Calculated properties

ordered GaP0.25As0.25Sb0.5 in Pmm2 by DFT (LDA) (remark: without LO-TO splitting) -> highest-frequency Γ mode without LO–TO splitting 328 cm-1
BaMn2SbAs in I4mm by DFT-PBEsol (remark: not the ground state; without LO-TO splitting) -> highest-frequency Γ mode without LO–TO splitting 278 cm-1
KSrP in R-3m by DFT-PBEsol (remark: without LO-TO splitting) -> highest-frequency Γ mode without LO–TO splitting 248 cm-1
MgRh2Ga in Fm-3m by DFT (r2SCAN) (remark: without LO-TO splitting) -> highest-frequency Γ mode without LO–TO splitting 327 cm-1
NaGaAs in C2/m, at 6 GPa by BLYP+D3(BJ) (remark: without LO-TO splitting) -> highest-frequency Γ mode without LO–TO splitting 296 cm-1
Ca6PtAg in Amm2, +2.25% uniaxial strain along [010] by DFT-PBEsol (remark: without LO-TO splitting) -> highest-frequency Γ mode without LO–TO splitting 198 cm-1
RhAu in I41/amd, on the lattice of RhPt by DFT (r2SCAN) (remark: without LO-TO splitting) -> highest-frequency Γ mode without LO–TO splitting 234 cm-1
K5H4Cl in Immm by SOGGA (remark: without LO-TO splitting) -> highest-frequency Γ mode without LO–TO splitting 713 cm-1
hexagonal boron nitride, +3% shear strain between [1-100] and [0001] by rVV10 (remark: doubtful: the differences between the cells may be largely numerical noise or rounding; without LO-TO splitting) -> highest-frequency Γ mode without LO–TO splitting 1325 cm-1 [experimental value: unstrained BN (hexagonal, AA' stacking, P63/mmc): highest zone-centre phonon 1366 cm⁻¹ (Raman spectroscopy)]
trimagnesium diantimonide (Mg3Sb2) in P-3m1 by DFT (r2SCAN) (remark: without LO-TO splitting) -> highest-frequency Γ mode without LO–TO splitting 251 cm-1
Sc2SbSe in R-3m by hybrid DFT (HSE06) (remark: without LO-TO splitting) -> highest-frequency Γ mode without LO–TO splitting 238 cm-1
Fr2MgTe2 in Ibam by DFT (r2SCAN) (remark: without LO-TO splitting) -> highest-frequency Γ mode without LO–TO splitting 271 cm-1
HfRuCu4 in F-43m by PET-OMat-S (machine-learned potential) (remark: without LO-TO splitting) -> highest-frequency Γ mode without LO–TO splitting 355 cm-1
TaPtCu in P-6m2 by DFT-PBEsol (remark: without LO-TO splitting) -> highest-frequency Γ mode without LO–TO splitting 254 cm-1
Sc2SbBi in P63/mmc by BEEF-vdW (remark: without LO-TO splitting) -> highest-frequency Γ mode without LO–TO splitting 234 cm-1
ZrTaTi2Ge2 in P4mm by hybrid DFT (HSE06) (remark: without LO-TO splitting) -> highest-frequency Γ mode without LO–TO splitting 379 cm-1